Calculated properties

* In3Al3Sb2As4 [P3m1], pressure: 1 GPa: HSE06 calculated E_g^dir 0.923 eV
* Ga4AlBN6 [R3], pressure: 4 GPa: DD-PBE0+SOC calculated E_g^dir 4.501 eV
* CuZn2GaTe4 [I-42m], -1.6% isotropic strain within the (100) plane: r²SCAN calculated E_g^dir 1.167 eV
* Ce2N2Se [P-3m1], (0001) plane strained biaxially by -3%, remaining dimensions unchanged: DD-r2SCANH calculated E_g^dir 1.826 eV
* RbSbTe2 [R3m], using the KSbTe2 cell parameters: HSE03 calculated E_g^dir 1.521 eV
* PdMgF6 [R-3], using the PdZnF6 cell parameters: r²SCAN calculated E_g^dir 2.441 eV
* ordered In0.2Al0.8N [R-3m], pressure: 8 GPa: r2SCAN+rVV10 calculated E_g^dir 4.082 eV; vs experiment: In0.2Al0.8N (alloy, P63mc): band gap 4.24 eV (film, along c, 300 K, spectroscopic ellipsometry)
* zinc-blende BeSe [F-43m], pressure: 10 GPa: DSH calculated E_g^dir 6.586 eV; vs experiment: BeSe (zincblende, F-43m) at ambient pressure: smallest direct gap 5.5 eV (direct gap at zone centre)
* MgTiO3 [R3c], using the MgSnO3 cell parameters: SOGGA11-X calculated E_g^dir 7.378 eV; vs experiment: unstrained MgTiO3 (R-3): band gap 3.7 eV (298 K)
* Ge2Si [P-3m1]: HSE06 calculated E_g^dir 1.230 eV
* NaLiH2S2 [C2]: r²SCAN calculated E_g^dir 3.882 eV
* Ba2LaTaO6 [R-3], -1.2% isotropic strain within the (10-10) plane: HSE06 calculated E_g^dir 5.268 eV, strain energy 2.058 meV/atom, average in-plane stress (tensile positive) -2.020 GPa